First-principles data

triclinic Mn$_2$V$_4$O$_{13}$ (space group No. 2)
functional: r²SCAN+U
maximum atomic magnetic moment μ$_{max}$: 3.21 μ_B
spontaneous magnetization: 0.00 T
energy advantage of parallel spin alignment over the best alternative arrangement: -5 meV per magnetic atom

kagome-staircase manganese orthovanadate
functional: r²SCAN+U
remark: the magnetic order is undecided
maximum atomic magnetic moment μ$_{max}$: 4.16 μ_B
spontaneous magnetization: 0.00 T
energy advantage of parallel spin alignment over the best alternative arrangement: -18 meV per magnetic atom
lab value: ordered moment 4 μB (for Mn, 3.04 K, neutron powder diffraction)

orthorhombic iron(III) chloride (space group No. 70)
functional: r²SCAN+U
maximum atomic magnetic moment μ$_{max}$: 4.06 μ_B
spontaneous magnetization: 0.60 T
energy advantage of parallel spin alignment over the best alternative arrangement: 1 meV per magnetic atom
lab value: FeCl3 (R-3): ordered moment 4.3 μB (for Fe, 4.2 K, neutron diffraction)

tetragonal MnCoPtAl (space group No. 129)
functional: DFT-r2SCAN
maximum atomic magnetic moment μ$_{max}$: 3.51 μ_B
spontaneous magnetization: 1.12 T
Fermi-level spin polarization magnitude: 80 %
energy advantage of parallel spin alignment over the best alternative arrangement: 62 meV per magnetic atom

orthorhombic K$_3$Ni$_2$O$_4$ (space group No. 63)
functional: DFT-PBE
maximum atomic magnetic moment μ$_{max}$: 0.35 μ_B
spontaneous magnetization: 0.08 T
Fermi-level spin polarization magnitude: 100 %
energy advantage of parallel spin alignment over the best alternative arrangement: 1 meV per magnetic atom

tetragonal Tl$_2$Ba$_2$CaNi$_2$O$_8$ (space group No. 139)
functional: DFT-r2SCAN
maximum atomic magnetic moment μ$_{max}$: 0.61 μ_B
spontaneous magnetization: 0.07 T
Fermi-level spin polarization magnitude: 10 %
energy advantage of parallel spin alignment over the best alternative arrangement: 0.0 meV per magnetic atom

tetragonal PbCoCl$_4$ (space group No. 122)
functional: r²SCAN+U+rVV10
maximum atomic magnetic moment μ$_{max}$: 2.58 μ_B
spontaneous magnetization: 0.00 T
energy advantage of parallel spin alignment over the best alternative arrangement: -1 meV per magnetic atom

LiNiVF6 (space group P42nm)
functional: r²SCAN+U
maximum atomic magnetic moment μ$_{max}$: 1.75 μ_B
spontaneous magnetization: 0.00 T
energy advantage of parallel spin alignment over the best alternative arrangement: -14 meV per magnetic atom

tetragonal BaFeO$_3$ (space group No. 140)
functional: r²SCAN+U
maximum atomic magnetic moment μ$_{max}$: 3.52 μ_B
spontaneous magnetization: 0.75 T
Fermi-level spin polarization magnitude: 66 %
energy advantage of parallel spin alignment over the best alternative arrangement: 29 meV per magnetic atom
lab value: BaFeO3 (cubic perovskite, Pm-3m): saturation moment per atom 0.7 μB (powder, in a saturating field, magnetisation)

GdCuZn2P3 (space group P63/mmc)
functional: DFT-r2SCAN
remark: the magnetic order is undecided
maximum atomic magnetic moment μ$_{max}$: 6.98 μ_B
spontaneous magnetization: 0.61 T
Fermi-level spin polarization magnitude: 14 %
energy advantage of parallel spin alignment over the best alternative arrangement: 2 meV per magnetic atom

NbVF6 (space group Fm-3m)
functional: r²SCAN+U
maximum atomic magnetic moment μ$_{max}$: 2.18 μ_B
spontaneous magnetization: 0.00 T

orthorhombic Ni$_3$FeO$_4$ (space group No. 65)
functional: r²SCAN+U
maximum atomic magnetic moment μ$_{max}$: 3.42 μ_B
spontaneous magnetization: 0.00 T
energy advantage of parallel spin alignment over the best alternative arrangement: -92 meV per magnetic atom